DFT-PBEsol gives 4H diamond (C) (P63/mmc) a volume per atom of 5.6 Å^3/atom. As measured, C (Fd-3m) has a volume of 5.67 Å³/atom (diffraction).

DFT (LDA) predicts that rhombohedral CrSiTe3 (R-3) has a computed electronic band gap of 0.37 eV. Experimentally, CrSiTe3 (R-3) has a band gap of 0.4 eV (layered rhombohedral R-3, single crystal, 300 K, UV-visible absorption).

DFT-PBEsol gives a (1 1 0) slab of orthorhombic AuCu2Al (Pmmm) (slab thickness = 4.4 Å) a mean nearest-neighbour distance of 2.590 Å, a geometric slab thickness excluding atomic radii of 2.450 Å and a smallest interatomic separation of 2.550 Å.

DFT-PBEsol gives cubic Cd4SO3 (Pm-3m) a Debye temperature from elastic constants of 337.7 K.

DFT-PBEsol gives a (11-20) slab of trigonal Si2CGe (P3m1) (slab thickness = 8.5 Å) a mean nearest-neighbour distance of 2.010 Å, a geometric slab thickness excluding atomic radii of 8.325 Å and a smallest interatomic separation of 1.826 Å.

DFT-PBEsol gives an arsenic-on-sulfur substitution (As_{S}) (next to 3 V) in hexagonal WVS4 (P-6m2) (25% As substitution) a N(E) within ~0.4 eV of EF of 0.431 states/eV per atom, a spin polarization around the Fermi energy of 14.41 %, a net magnetic moment of the simulation cell (spin only) of 0.368 μB and a maximum spin magnetic moment on a single atom of 0.335 μB.

MACE-MPA-0 (machine-learned potential) gives monoclinic HfZrTi2Si8 (Cm) a bulk modulus of 145 GPa.

r2SCAN+rVV10 gives a sheet of HfPtSSe3 (Pm) (2 layers) (remark: doubtful) an ionization potential of 5.49 eV.

DFT-PBE gives an iron-on-ruthenium substitution (Fe_{Ru}) (next to 5 Pd, 3 Re and 4 Ru) in triclinic Re2Ru3Pd3 (P-1) (substitution level 1/12) a N(E) within ~0.4 eV of EF of 1.085 states/eV per atom, a spin polarization around the Fermi energy of -0.72 %, a net magnetic moment of the simulation cell (spin only) of 2.204 μB and a maximum spin magnetic moment on a single atom of 2.523 μB.

DFT (LDA) gives a (0001) slab of rhombohedral Li3Ga2 (R-3m) (slab thickness = 9.2 Å) a N(E) within ~0.2 eV of EF of 0.447 states/eV per atom.

DFT-PBE predicts that a (1 0 0) slab of monoclinic HfTiO4 (P2_1) (slab thickness = 4.9 Å) (remark: doubtful: it includes the strain energy of another functional's geometry) has a surface energy γ of 1.14 J m⁻².

DFT (r2SCAN) predicts that cubic SrPbTi2O6 (Fm-3m) (remark: doubtful: the cell and its end members may not have kept one structure) has an enthalpy of mixing ΔH_mix from the Pm-3m end members SrTiO3 and PbTiO3 of -0.505 meV per atom.

PET-OMat-S (machine-learned potential) predicts that Fe4Mn2CoPt (P4/mmm) has a bulk modulus of 182 GPa.

DFT-PBE predicts that a (11-20) slab of rhombohedral AgAl (R-3m) (slab thickness = 7.4 Å) has a work function Φ of 4.37 eV.

SevenNet-0 (machine-learned potential) gives a (0 1 0) slab of orthorhombic PtNiSi2 (Pmc2_1) (slab thickness = 22.9 Å) a surface energy γ of 1.62 J m⁻².

DFT-PBEsol gives the (010) surface of Mn2Fe2Co (Cm) (4.8 Å film) (remark: doubtful) a work function Φ of 4.14 eV.

DFT-PBE predicts that Ba substituting for La in LaAl2Ge2 (P-3m1) (1 in 6) has a unit-cell parameter a of 4.323 Å, a lattice parameter c of 7.137 Å, an average bond length at the dopant site (6 nearest neighbors) of 3.225 Å and a ΔV_atom/V_atom of 1.350 %.

WC gives the (11-20) surface of MgZnSe2 (R3m) (6.1 Å film) an electron affinity χ of 3.54 eV.

AM05 predicts that tetragonal Au2Mg (I4/mmm) has a N(E) within ~0.4 eV of EF of 0.307 states/eV per atom.

DFT-PBE gives the (100) surface of WMoSi4 (C2/m) (4.0 Å film) (remark: doubtful: it includes the strain energy of another functional's geometry) a surface energy γ of 2.33 J m⁻².

WC predicts that a (0 0 1) slab of cubic SrPtSi (P2_13) (slab thickness = 9.7 Å) has a computed electronic band gap of 0.00 eV.

DFT-PBEsol gives a neutral gallium-site vacancy (V_{Ga}) in orthorhombic Ga2AlAs3 (Imm2) (supercell of 30 atoms) an average displacement of first-nearest-neighbor atoms away from the defect site of -0.277 Å and a largest atomic shift in the host crystal of 0.313 Å.

RPBE predicts that a (11-20) slab of hexagonal TaNbC2 (P-6m2) (slab thickness = 5.5 Å) has a computed electronic band gap of 0.00 eV.

HSE06@PBE gives orthorhombic HfSiO4 (Cmmm) a computed electronic band gap of 3.71 eV. As measured, HfSiO4 (amorphous) has a band gap of 6.0 eV.

DFT-PBE gives a (1 1 0) slab of CsCl-type CoSi (slab thickness = 5.8 Å) a net magnetic moment μ of 0.11 μB per atom.

MACE-MPA-0+D3(BJ) (machine-learned potential) predicts that a (11-20) slab of rhombohedral Mg3ZnO4 (R-3m) (slab thickness = 6.0 Å) has a surface energy γ of 2.34 J m⁻².

WC gives a neutral indium-site vacancy (V_{In}) (site 2 of 2) in trigonal Cu4In3GaO8 (P-3m1) (supercell of 48 atoms) a net magnetic moment of the simulation cell (spin only) of 3 μB and a maximum spin magnetic moment on a single atom of 0.272 μB.

MACE-MPA-0 (machine-learned potential) gives neutral arsenic on the bismuth site (As_{Bi}) in rhombohedral BiInAsSb (R3m) (28-atom cell, μi = μi(pure element)) an energy of formation of 0.11 eV.

DFT (r2SCAN) gives a (0 1 0) slab of orthorhombic ZrO2 (Pnma) (slab thickness = 4.0 Å) an electron affinity χ of 2.37 eV. Experimentally, ZrO2 (phase not stated) has an electron affinity of 2.4 eV.

PBE+D3(BJ) gives a neutral H vacancy (site 2 of 2) in Mg3H4O5 (P-3m1) (48-atom cell) (remark: doubtful: the moment doesn't fit the electron count, so bands are partly filled on this k-mesh) a net magnetic moment of the simulation cell (spin only) of 0.753 μB and a maximum spin magnetic moment on a single atom of 0.391 μB.

DFT (r2SCAN) predicts that a (1 0 0) slab of monoclinic RuIr (C2/m) (slab thickness = 8.8 Å) has a work function Φ of 5.36 eV.

DFT (r2SCAN) predicts that a (0 0 1) slab of monoclinic LiAg2 (P2/m) (slab thickness = 20.2 Å) has a work function Φ of 3.34 eV.